Zn2SSe [R3m]
functional: MACE-MPA-0 (machine-learned potential)
atomic volume: 22.0 Å^3/atom

hafnium zirconium oxide (HfZrO4) [Pc]
functional: MACE-MPA-0 (machine-learned potential)
atomic volume: 11.5 Å^3/atom

FePt [R-3m]
functional: DFT-PBEsol
atomic volume: 13.5 Å^3/atom
experiment: FePt (P4/mmm): volume 13.80 Å³/atom (diffraction)

Mg3CdZn2O6 [P3m1]
functional: DFT-PBEsol
atomic volume: 10.1 Å^3/atom

SbTiO3 [R3m]
functional: DFT-r2SCAN
atomic volume: 13.7 Å^3/atom

4H-Ag [P63/mmc]
functional: DFT-PBEsol
atomic volume: 16.6 Å^3/atom
experiment: volume 18.04 Å³/atom (diffraction)

HfZrO3Te [Pmm2]
functional: PET-OMat-S+D3(BJ) (machine-learned potential)
remark: doubtful: it relaxed to a cell whose proportions differ from the given one's by over 8%
atomic volume: 17.3 Å^3/atom

LiGe2N3 [Cmc21]
functional: DFT-PBEsol
atomic volume: 11.1 Å^3/atom

GeSiN2O [Cc]
functional: MACE-MPA-0+D3(BJ) (machine-learned potential)
atomic volume: 12.9 Å^3/atom

Sc2Ga2YN5 [I-4m2]
functional: PET-OMAD-S (machine-learned potential)
atomic volume: 13.6 Å^3/atom

Hf2Ti2NbC4N [Imm2]
functional: DFT-PBEsol
atomic volume: 11.0 Å^3/atom

MnZrO3 [R3c]
functional: DFT-PBE
remark: not the ground state
atomic volume: 12.4 Å^3/atom

Fe2CoO3 [I4/mmm]
functional: PET-OMat-S (machine-learned potential)
atomic volume: 10.4 Å^3/atom

NiSnO2Cl2 [Pmm2]
functional: DFT (LDA)
atomic volume: 16.0 Å^3/atom

Ga2NAs [P3m1]
functional: DFT-PBEsol
atomic volume: 16.6 Å^3/atom

InGaAlAs3 [Imm2]
functional: PET-OMat-S (machine-learned potential)
atomic volume: 25.5 Å^3/atom